{"compound": "CsInVCl6", "space_group": "No. 149", "method": "r2SCAN", "remark": "not the ground state", "unit-cell parameter a [Å]": 6.525, "c-axis length [Å]": 7.893, "density ρ [g/cm³]": 2.917, "⟨dNN⟩ [Å]": 2.603, "shortest interatomic contact [Å]": 2.486}
{"compound": "scheelite-type lutetium orthovanadate", "method": "HSE06", "unit-cell parameter a [Å]": 4.970, "c-axis length [Å]": 11.05}
{"compound": "Ti2Co3Al", "space_group": "No. 65", "system": "Zr at the Ti position (Zr_{Ti}), 1 in every 8 substituted", "method": "r2SCAN", "unit-cell parameter a [Å]": 4.176, "lattice parameter b [Å]": 12.52, "c-axis length [Å]": 2.978, "average bond length at the dopant site (8 nearest neighbors) [Å]": 2.614, "ΔV/V (per-atom volumes) [%]": 2.248}
{"compound": "BaIrRhB2", "space_group": "No. 119", "method": "r2SCAN", "unit-cell parameter a [Å]": 3.924, "c-axis length [Å]": 11.45, "density ρ [g/cm³]": 8.552, "⟨dNN⟩ [Å]": 2.379, "shortest interatomic contact [Å]": 2.107}
{"compound": "ZrNi4In", "space_group": "No. 216", "system": "Sn at the In position (Sn_{In}), 25% Sn doping", "method": "r2SCAN", "unit-cell parameter a [Å]": 6.863, "average bond length at the dopant site (16 nearest neighbors) [Å]": 2.881, "ΔV/V (per-atom volumes) [%]": 0.065}
{"compound": "Ta4GaP", "space_group": "No. 124", "method": "r2SCAN", "unit-cell parameter a [Å]": 6.141, "c-axis length [Å]": 5.126}
{"compound": "AgCu2SbSe4", "space_group": "I-42m", "system": "Mg substituting for Ag, 1 in 4", "method": "r2SCAN", "unit-cell parameter a [Å]": 5.844, "c-axis length [Å]": 11.39, "average bond length at the dopant site (4 nearest neighbors) [Å]": 2.595, "ΔV/V (per-atom volumes) [%]": 0.647}
{"compound": "Rb3Na2AuSb2", "space_group": "No. 166", "system": "Si at the Sb position (Si_{Sb}), 1 in every 8 substituted", "method": "r2SCAN", "unit-cell parameter a [Å]": 5.798, "c-axis length [Å]": 28.11, "mean shortest interatomic distance from the doping site [Å]": 2.387, "ΔV/V (per-atom volumes) [%]": -0.806}
{"compound": "tetragonal scheelite BVO", "system": "Ti at the vanadium position (Ti_{V}), 1 in every 4 substituted", "method": "r2SCAN", "unit-cell parameter a [Å]": 5.137, "c-axis length [Å]": 11.48, "average bond length at the dopant site (4 nearest neighbors) [Å]": 1.840, "ΔV/V (per-atom volumes) [%]": -0.619}
{"compound": "CrB-type ZrAl", "method": "r2SCAN", "unit-cell parameter a [Å]": 3.370, "lattice parameter b [Å]": 10.90, "c-axis length [Å]": 4.274, "expt.": "a = 3.353, b = 10.866, c = 4.266 Å (on the paper's own axes)"}
{"compound": "MgCd5Se4Te2", "space_group": "P3m1", "system": "Cl substituting for Se (site 3 of 4), 1 in 12", "method": "r2SCAN", "unit-cell parameter a [Å]": 4.452, "c-axis length [Å]": 21.60, "average bond length at the dopant site (4 nearest neighbors) [Å]": 2.840, "ΔV/V (per-atom volumes) [%]": 1.203}
{"compound": "Sc2MnTiO6", "space_group": "No. 146", "method": "r2SCAN", "unit-cell parameter a [Å]": 5.250, "c-axis length [Å]": 14.12}
{"compound": "Mg2ScCu", "space_group": "No. 99", "system": "Zn at the Mg position (Zn_{Mg}) (4-fold site), 25% Zn doping", "method": "r2SCAN", "unit-cell parameter a [Å]": 3.117, "c-axis length [Å]": 7.570, "average bond length at the dopant site (4 nearest neighbors) [Å]": 2.617, "ΔV/V (per-atom volumes) [%]": -5.965}
{"compound": "Ba2Ga7Sn", "space_group": "C222", "system": "Ge substituting for Ga (site 3 of 5), 1 in 21", "method": "r2SCAN", "unit-cell parameter a [Å]": 6.648, "lattice parameter b [Å]": 6.635, "c-axis length [Å]": 10.69, "average bond length at the dopant site (4 nearest neighbors) [Å]": 2.797, "ΔV/V (per-atom volumes) [%]": 0.230}
{"compound": "Zr2Al3", "space_group": "No. 43", "method": "r2SCAN", "unit-cell parameter a [Å]": 9.594, "lattice parameter b [Å]": 13.95, "c-axis length [Å]": 5.566, "expt.": "a = 9.601, b = 13.91, c = 5.578 Å (on the paper's own axes)"}
{"compound": "LaNiBi", "space_group": "P63/mmc", "system": "Sb substituting for Bi, 1 in 12", "method": "r2SCAN", "unit-cell parameter a [Å]": 4.503, "c-axis length [Å]": 17.06, "average bond length at the dopant site (3 nearest neighbors) [Å]": 2.525, "ΔV/V (per-atom volumes) [%]": -0.395}
{"compound": "Al6PAs4Sb", "space_group": "Pm", "method": "r2SCAN", "unit-cell parameter a [Å]": 7.013, "lattice parameter b [Å]": 4.048, "c-axis length [Å]": 9.922}
{"compound": "Zr3CN2", "space_group": "No. 187", "system": "Mo at the Zr position (Mo_{Zr}) (site 2 of 4), 16.7% Mo doping", "method": "r2SCAN", "unit-cell parameter a [Å]": 3.172, "c-axis length [Å]": 16.60, "average bond length at the dopant site (6 nearest neighbors) [Å]": 2.215, "ΔV/V (per-atom volumes) [%]": -3.007}
{"compound": "rock-salt ZrC", "space_group": "Fm-3m", "system": "Cd substituting for Zr, 1 in 16", "method": "r2SCAN", "unit-cell parameter a [Å]": 4.720, "average bond length at the dopant site (6 nearest neighbors) [Å]": 2.460, "ΔV/V (per-atom volumes) [%]": 0.558}
{"compound": "CsKZnSn", "space_group": "No. 38", "method": "r2SCAN", "unit-cell parameter a [Å]": 6.768, "lattice parameter b [Å]": 11.55, "c-axis length [Å]": 8.276}
{"compound": "InAl3P4", "space_group": "R3m", "system": "Cd substituting for In, 1 in 4", "method": "r2SCAN", "unit-cell parameter a [Å]": 3.926, "c-axis length [Å]": 39.01, "average bond length at the dopant site (4 nearest neighbors) [Å]": 2.514, "ΔV/V (per-atom volumes) [%]": -0.352}
{"compound": "Cd2Zn3STe4", "space_group": "No. 8", "method": "r2SCAN", "unit-cell parameter a [Å]": 7.522, "lattice parameter b [Å]": 4.343, "c-axis length [Å]": 18.08}
{"compound": "ordered WS0.5Se1.5", "space_group": "No. 44", "system": "I at the Se position (I_{Se}) (site 2 of 3), 16.7% I doping", "method": "r2SCAN+D3(BJ)", "unit-cell parameter a [Å]": 3.295, "lattice parameter b [Å]": 26.89, "c-axis length [Å]": 5.638, "average bond length at the dopant site (3 nearest neighbors) [Å]": 2.833, "ΔV/V (per-atom volumes) [%]": 4.517}
{"compound": "MgLa2Al", "space_group": "No. 225", "method": "r2SCAN", "unit-cell parameter a [Å]": 7.764, "density ρ [g/cm³]": 4.670, "⟨dNN⟩ [Å]": 3.362, "shortest interatomic contact [Å]": 3.362}
{"compound": "YZr3", "space_group": "No. 194", "method": "r2SCAN", "unit-cell parameter a [Å]": 6.698, "c-axis length [Å]": 5.224, "density ρ [g/cm³]": 5.931, "⟨dNN⟩ [Å]": 3.230, "shortest interatomic contact [Å]": 3.209}
{"compound": "NbWCo3Ni3", "space_group": "No. 38", "method": "r2SCAN", "unit-cell parameter a [Å]": 4.121, "lattice parameter b [Å]": 5.110, "c-axis length [Å]": 8.794, "density ρ [g/cm³]": 11.29, "⟨dNN⟩ [Å]": 2.477, "average nearest-neighbor distance around Nb (CN = 12) [Å]": 2.557}
{"compound": "InAl2Sb3", "space_group": "No. 9", "system": "Ge at the In position (Ge_{In}), 1 in every 6 substituted", "method": "r2SCAN", "unit-cell parameter a [Å]": 7.697, "lattice parameter b [Å]": 13.37, "c-axis length [Å]": 7.682, "average bond length at the dopant site (4 nearest neighbors) [Å]": 2.754, "ΔV/V (per-atom volumes) [%]": -0.381}
{"compound": "molybdenum phosphide (MoP)", "space_group": "No. 156", "system": "Ge at the Mo position (Ge_{Mo}), 1 in every 18 substituted", "method": "r2SCAN", "unit-cell parameter a [Å]": 3.256, "c-axis length [Å]": 3.187, "average bond length at the dopant site (6 nearest neighbors) [Å]": 2.535, "ΔV/V (per-atom volumes) [%]": 1.468}
{"compound": "In2Ga3Sb5", "space_group": "F222", "system": "Ge substituting for Sb (next to 4 In and 2 Sb), 1 in 15", "method": "r2SCAN", "unit-cell parameter a [Å]": 3.154, "lattice parameter b [Å]": 7.904, "c-axis length [Å]": 39.72, "average bond length at the dopant site (6 nearest neighbors) [Å]": 2.907, "ΔV/V (per-atom volumes) [%]": -1.483}
{"compound": "tetragonal STO", "system": "Bi at the Sr position (Bi_{Sr}), 1 in every 8 substituted", "method": "r2SCAN", "unit-cell parameter a [Å]": 5.513, "c-axis length [Å]": 7.874, "average bond length at the dopant site (12 nearest neighbors) [Å]": 2.727, "ΔV/V (per-atom volumes) [%]": -0.077}
{"compound": "LuPO4", "space_group": "I41/a", "method": "r2SCAN", "unit-cell parameter a [Å]": 4.763, "c-axis length [Å]": 11.00}
{"compound": "RbK4CuO2Se", "space_group": "No. 123", "method": "r2SCAN", "unit-cell parameter a [Å]": 5.269, "c-axis length [Å]": 9.080}